Calculated properties

A two-dimensional structure of scandium thiophosphate was studied in BEEF-vdW, where its theoretical max. energy gap near E_F equals 2.045 eV and its theoretical ε(lowest unoccupied) − ε(highest occupied) equals 2.045 eV.
Within HSE06, neutral Zn on the Ge site in Ge1 In1 N3 Zn1 (#4) (36-atom cell) (remark: doubtful: the run may have ended in a false, metastable or unconverged electronic or spin state) is found to have a theoretical max. energy gap near E_F of 1.052 eV, a theoretical ε(lowest unoccupied) − ε(highest occupied) of 0.000 eV, a total spin magnetic moment of the cell of 2 μB and a highest spin moment of any atom of 0.526 μB.
A two-dimensional structure of Ac1 I1 Tl1 was studied in BEEF-vdW, where its theoretical max. energy gap near E_F equals 0.500 eV and its theoretical ε(lowest unoccupied) − ε(highest occupied) equals 0.500 eV.
Within HSE06, a P-on-Se substitution (next to 4 Hg) in Be1 Hg4 Se5 (#82) (20% P) is found to have a theoretical max. energy gap near E_F of 0.641 eV and a theoretical ε(lowest unoccupied) − ε(highest occupied) of 0.000 eV.
A Cs-on-K substitution in Cd1 K2 O2 (#60) (1 in 16) was studied in DSH, where its theoretical max. energy gap near E_F equals 4.370 eV and its theoretical ε(lowest unoccupied) − ε(highest occupied) equals 4.370 eV.
The neutral Se vacancy (site 3 of 4) in Mo1 Se4 W1 (#160) (24-atom cell) was studied in HSE06, where its theoretical max. energy gap near E_F equals 0.609 eV and its theoretical ε(lowest unoccupied) − ε(highest occupied) equals 0.609 eV. In the lab, Mo0.5W0.5Se2 (monolayer, P63/mmc) shows an optical gap of 1.63 eV (monolayer, 12 K, photoluminescence).
Within HSE06, a Zn-on-Ag substitution in Ag2 Cd1 S2 Se2 Si1 (#5) (1 in 8) is found to have a theoretical max. energy gap near E_F of 1.523 eV and a theoretical ε(lowest unoccupied) − ε(highest occupied) of 0.000 eV.
A Sn-on-P substitution in P1 Rb1 S3 (#71) (1 in 8) was studied in r²SCAN, where its theoretical max. energy gap near E_F equals 1.957 eV and its theoretical ε(lowest unoccupied) − ε(highest occupied) equals 0.000 eV.
Neutral Ga on the Sb site (site 2 of 2) in Ga3 P1 Sb2 (#146) (24-atom cell) was studied in HSE06, where its theoretical max. energy gap near E_F equals 0.211 eV and its theoretical ε(lowest unoccupied) − ε(highest occupied) equals 0.000 eV.
Within GW (G0W0 from r²SCAN), the neutral Al vacancy in Al1 In2 N3 (#186) (48-atom cell) is found to have a theoretical max. energy gap near E_F of 0.787 eV and a theoretical ε(lowest unoccupied) − ε(highest occupied) of 0.787 eV.
A Ge-on-B substitution in B1 Ba2 Br1 O3 (#164) (1 in 6) was studied in GW (G0W0 from r²SCAN) (remark: doubtful), where its theoretical max. energy gap near E_F equals 2.695 eV.
Within r²SCAN+D3(BJ), a Ge-on-Nb substitution in potassium metaniobate (#38) (1 in 8) is found to have a theoretical max. energy gap near E_F of 2.227 eV and a theoretical ε(lowest unoccupied) − ε(highest occupied) of 0.000 eV.
Within DD-RSH-CAM, a Na-on-Cu substitution in cuprite dicopper oxide (1 in 16) is found to have a theoretical max. energy gap near E_F of 2.341 eV and a theoretical ε(lowest unoccupied) − ε(highest occupied) of 2.341 eV. Experimentally, undoped Cu2O (Pn-3m) has a band gap of 2.1 eV (direct).
A Ge-on-O substitution (2-fold site) in zinc molybdenum oxide (#13) (12.5% Ge) was studied in TM (remark: doubtful), where its theoretical max. energy gap near E_F equals 0.633 eV. Experiment gives undoped ZnMoO4 (wolframite, P2/c) a band gap of 3.22 eV.
orthorhombic perovskite lanthanum gallium oxide was studied in DD-r²SCANH, where its theoretical max. energy gap near E_F equals 6.404 eV and its theoretical ε(lowest unoccupied) − ε(highest occupied) equals 6.404 eV. In experiments on it, the band gap is 4.4 eV (orthorhombic perovskite).
Within HSEsol, Hg1 Mg1 Se2 (#1) is found to have a theoretical max. energy gap near E_F of 1.645 eV and a theoretical ε(lowest unoccupied) − ε(highest occupied) of 1.645 eV.
Within HISS, the neutral Te vacancy (site 1 of 6) in Bi2 Sb4 Se3 Te6 (#156) (45-atom cell) is found to have a theoretical max. energy gap near E_F of 0.305 eV and a theoretical ε(lowest unoccupied) − ε(highest occupied) of 0.305 eV.
Within HSE06, the neutral Zn vacancy (site 2 of 5) in Mg1 S5 Te1 Zn5 (#156) (48-atom cell) (remark: doubtful: the moment doesn't fit the electron count, so bands are partly filled on this k-mesh) is found to have a theoretical max. energy gap near E_F of 1.935 eV, a theoretical ε(lowest unoccupied) − ε(highest occupied) of 0.000 eV, a total spin magnetic moment of the cell of 1 μB and a highest spin moment of any atom of 0.191 μB.
Within RS-DDH, Li1 O2 Rb1 Zn1 (#119) is found to have a theoretical max. energy gap near E_F of 5.126 eV and a theoretical ε(lowest unoccupied) − ε(highest occupied) of 5.126 eV.
KAlSiO4 (I-4) was studied in HSE06, where its theoretical max. energy gap near E_F equals 6.402 eV and its theoretical ε(lowest unoccupied) − ε(highest occupied) equals 6.402 eV.
A Li-on-Zn substitution (site 1 of 4) in Cd4 S7 Te1 Zn4 (#6) (1 in 8) was studied in PBEsol (remark: doubtful), where its theoretical max. energy gap near E_F equals 0.805 eV.
Within HSE06, Br3 Cd3 Cl5 Cs3 S1 (#8) (middle pair) is found to have a theoretical max. energy gap near E_F of 1.706 eV, a theoretical ε(lowest unoccupied) − ε(highest occupied) of 1.706 eV, a total spin magnetic moment of the cell of 2 μB, a highest spin moment of any atom of 0.713 μB and a pair interaction energy (negative = attractive) of -0.010 eV.
CaCoAsO4F (C2/c) was studied in r²SCAN+rVV10, where its theoretical max. energy gap near E_F equals 1.637 eV and its theoretical ε(lowest unoccupied) − ε(highest occupied) equals 1.637 eV.
Within HSE06, Ag1 Cr1 S4 Ti1 (#10) is found to have a theoretical max. energy gap near E_F of 0.887 eV, a theoretical ε(lowest unoccupied) − ε(highest occupied) of 0.887 eV and a highest spin moment of any atom of 2.921 μB.
Within HSE06, a P-on-Sn substitution in columbite-type tin(IV) oxide (1 in 8) is found to have a theoretical max. energy gap near E_F of 2.304 eV and a theoretical ε(lowest unoccupied) − ε(highest occupied) of 0.000 eV. When SnO2 (Pbcn) is measured, the band gap is 3.74 eV (film, optical transmission).
Within vdW-DF, LiScPdSn (F-43m) is found to have a theoretical max. energy gap near E_F of 0.380 eV and a theoretical ε(lowest unoccupied) − ε(highest occupied) of 0.380 eV.
Within LDA, a P-on-O substitution (site 1 of 2) in ruthenium tetracarbonyl (#72) (1 in 16) is found to have a theoretical max. energy gap near E_F of 1.950 eV and a theoretical ε(lowest unoccupied) − ε(highest occupied) of 0.000 eV.
A Sb-on-As substitution in As1 Mg2 P3 Si2 (#5) (1 in 8) was studied in r²SCAN, where its theoretical max. energy gap near E_F equals 1.508 eV and its theoretical ε(lowest unoccupied) − ε(highest occupied) equals 1.508 eV.
Pb substituting for Sc in K3ScCl6 (R-3) (1 in 4) was studied in PBEsol, where its theoretical max. energy gap near E_F equals 2.760 eV and its theoretical ε(lowest unoccupied) − ε(highest occupied) equals 0.104 eV.
The neutral S vacancy (site 5 of 5) in Hf2 S10 Sn3 (#164) (45-atom cell) was studied in DD-PBE0+SOC, where its theoretical max. energy gap near E_F equals 1.460 eV and its theoretical ε(lowest unoccupied) − ε(highest occupied) equals 1.460 eV.
A Co-on-Mg substitution (6-fold site) in dimagnesium silicate (#36) (12.5% Co) was studied in HSE06, where its theoretical max. energy gap near E_F equals 4.592 eV, its theoretical ε(lowest unoccupied) − ε(highest occupied) equals 4.592 eV, its total spin magnetic moment of the cell equals 3 μB and its highest spin moment of any atom equals 2.640 μB. Experimentally, undoped Mg2SiO4 (forsterite, Pnma) has a band gap of 8.8 eV.
Within HISS, a Ru-on-Ta substitution (site 2 of 2) in Bi4 O11 Ta2 (#2) (1 in 4) is found to have a theoretical max. energy gap near E_F of 2.780 eV, a theoretical ε(lowest unoccupied) − ε(highest occupied) of 2.780 eV, a total spin magnetic moment of the cell of 3 μB and a highest spin moment of any atom of 1.850 μB.